β-quartz SiO₂ by HSE06 → calculated least direct gap 7.69 eV, calculated band gap with spin-orbit coupling 7.50 eV [lab value: SiO2 (P42/mnm): optical gap = 8.75 eV (single crystal, 290 K, optical absorption threshold); SiO2 (phase not stated): band gap = 9.0 eV (indirect)]
tetragonal Au₅Zn (P4/mmm) by r2SCAN → absorption of a small sphere in water (400 to 700 nm) 30 μm²/μm³, absorption of a small sphere in water (700 to 1350 nm) 0.94 μm²/μm³
monoclinic Ag₂NbF₈ (C2/m) by r²SCAN+rVV10 → elastic constant (C46) 1.5 GPa
tetragonal CaCu₄As₃ (P4/mmm) by r2SCAN → mean Bader charge (Ca) 1.43 e, mean Bader charge (Cu) 0.19 e, mean Bader charge (As) -0.74 e
monoclinic Na₃Dy₂HoS₆ (C2/m) by r2SCAN → electron mass (along b) 0.48 m_e, electron mass (along a) 0.48 m_e, electron mass (normal to the ab plane) 0.72 m_e
hexagonal LuTa₇O₁₉ (P6̄c2) by r²SCAN shifted to the HSE06 gap → refractive index at long wavelengths 2.15, electronic permittivity 4.63, refractive index at 589 nm 2.21, birefringence at long wavelengths 0.057, birefringence at 589 nm 0.068, Abbe number 30
hexagonal Sr₂Sn₃Bi₃ (P6̄2m) by r²SCAN+rVV10 → calculated band gap 0.00 eV
monoclinic La₆Sb₂TeS₃ (C2/m) by r²SCAN+rVV10 → field gradient Vzz (Sb) -0.85 ×10²¹ V/m², field gradient's asymmetry (Sb) 0.21, quadrupole coupling size (Sb) 11.2 MHz, highest NQR line (Sb) 3.33 MHz, field gradient Vzz (Te) 3.57 ×10²¹ V/m², field gradient's asymmetry (Te) 0.76
monoclinic (NH₄)₂Mn(SO₄)F₃ (P2₁/c) by r²SCAN+U+rVV10 → electrons per atom (filled shells, S 3p) 1.2, band centre from the valence band top (filled shells, S 3p) -6.70 eV, electrons per atom (filled shells, O 2p) 4.9, band centre from the valence band top (filled shells, O 2p) -3.45 eV, electrons per atom (filled shells, F 2p) 5.7, band centre from the valence band top (filled shells, F 2p) -3.47 eV
tetragonal AgScTe₂ (P4̄m2) by r²SCAN+rVV10 → electrons per atom (filled shells, Ag 4d) 9.8, band centre from the valence band top (filled shells, Ag 4d) -3.95 eV, electrons per atom (filled shells, Sc 3d) 1.7, band centre from the valence band top (filled shells, Sc 3d) -1.51 eV, electrons per atom (filled shells, Te 5s) 1.8, band centre from the valence band top (filled shells, Te 5s) -10.43 eV
rhombohedral AgPF₆ (R3̄) by r2SCAN → energy of formation -2.45 eV per atom
monoclinic Ba₃Ag₃Ga (C2/m) by r2SCAN → mean Bader basin volume (Ba) 32.8 Å³, mean Bader basin volume (Ag) 35.7 Å³, mean Bader basin volume (Ga) 25.6 Å³
LaY8 (Fmm2) by r2SCAN → plasma frequency 2.12 eV, rms Fermi velocity 2.40 ×10⁵ m/s, resistivity times mean free path 29.2 ×10⁻¹⁶ Ω m², lowest plasma frequency 1.58 eV, highest plasma frequency 2.62 eV, resistivity times mean free path along best axis 19.7 ×10⁻¹⁶ Ω m²
monoclinic Co₂Ni₈Pt (C2/m) by r2SCAN → states at Fermi level with spin-orbit coupling 0.99 per eV per atom, cohesive energy with spin-orbit coupling 4.66 eV/atom
monoclinic K₄Fe₂O₅ (P2₁/c) by r²SCAN+U → electron density of states mass 19 m_e, effective density of conduction states at 300 K 2.1e+21 per cm³, distance to the next conduction band of its spin 0.00 eV, hole mass 10 m_e, hole density of states mass 9.2 m_e, effective density of valence states at 300 K 7e+20 per cm³
Ce2PuN2Te2 (C2/m) by r2SCAN → nearest neighbours (Pu–N) 2.20 Å, nearest neighbours (Ce–N) 2.34 Å, nearest neighbours (Pu–Te) 3.10 Å
monoclinic Ta₄RhPt₃ (C2/m) by r2SCAN → colour CIELAB (L*) 82, colour CIELAB (a*) -2, colour CIELAB (b*) 4, colour CIELAB (C*) 4
orthorhombic Ca₂Pd₉Sn₃ (Cmcm) by r2SCAN → mean Bader basin volume (Ca) 13.4 Å³, mean Bader basin volume (Pd) 19.5 Å³, mean Bader basin volume (Sn) 18.1 Å³
orthorhombic CsHgScSe₃ (Cmcm) by HSE06 → calculated band gap 2.28 eV
cubic La₄NiAl₁₂ (Im3̄m) by r2SCAN → interband ε2 (0.5 eV) 73, interband ε2 (0.75 eV) 63, interband ε2 (1 eV) 37, interband ε2 (1.25 eV) 33, interband ε2 (1.5 eV) 33, interband ε2 (2 eV) 28
tetragonal CaB₂C₂ (I4/mcm) by r2SCAN → electron mass (in the ab plane) 0.59 m_e, electron mass (along c) 0.61 m_e
tetragonal TaGa₂ (I4₁/amd) by r2SCAN → states at the Fermi level 0.25 per eV per atom
triclinic Mg₄Au₂Ga₃ (P1̄) by r2SCAN → states at the Fermi level per eV per atom of its element (Au 5d) 0.064, states at the Fermi level per eV per atom of its element (Ga 4s) 0.078, states at the Fermi level per eV per atom of its element (Ga 4p) 0.43
orthorhombic Sc₃RhInAl₂Ge₂ (Amm2) by r2SCAN → quadrupole coupling size (Ge) 30.3 MHz, highest NQR line (Ge) 4.92 MHz
cubic Rh₄InBi₁₂ (Im3̄) by r²SCAN+rVV10 → highest NQR line (Bi) 59.1 MHz
tetragonal K₂NiWO₂(PO₄)₂ (P4₁2₁2) by r²SCAN+U → quadrupole coupling size (Ni) 8.41 MHz, highest NQR line (Ni) 4.22 MHz, field gradient Vzz (W) 25.1 ×10²¹ V/m², field gradient's asymmetry (W) 0.68, field gradient Vzz (P) 3.33 ×10²¹ V/m², field gradient's asymmetry (P) 0.82
LaPt2SnSi (P4/nmm), 119Sn Mössbauer spectrum by r2SCAN → isomer shift against CaSnO3 or SnO2 (Sn) 1.77 mm/s, quadrupole splitting (Sn) 1.02 mm/s, field gradient Vzz (Sn) -12.3 ×10²¹ V/m², field gradient's asymmetry (Sn) 0.00
monoclinic BaU₂S₅ (P2₁/c) by r2SCAN → band centre from the valence band top (filled shells, S 3p) -2.82 eV
NpGa2 (P6/mmm) by r2SCAN → mean Bader basin volume (Np) 23.6 Å³, mean Bader basin volume (Ga) 20.8 Å³
monoclinic CaRuSi₂ (P2₁/m) by r2SCAN → mean interband ε2 from 800 to 2500 nm 20
cubic VAl₁₂ (Im3̄) by r2SCAN → interband ε2 (0.5 eV) 111, interband ε2 (0.75 eV) 90, interband ε2 (1 eV) 87, interband ε2 (1.25 eV) 77, interband ε2 (1.5 eV) 62, interband ε2 (2 eV) 43
monoclinic C₆H₈Cl₄N₄Pd (P2₁/c) by r²SCAN+rVV10 → energy of formation -0.26 eV per atom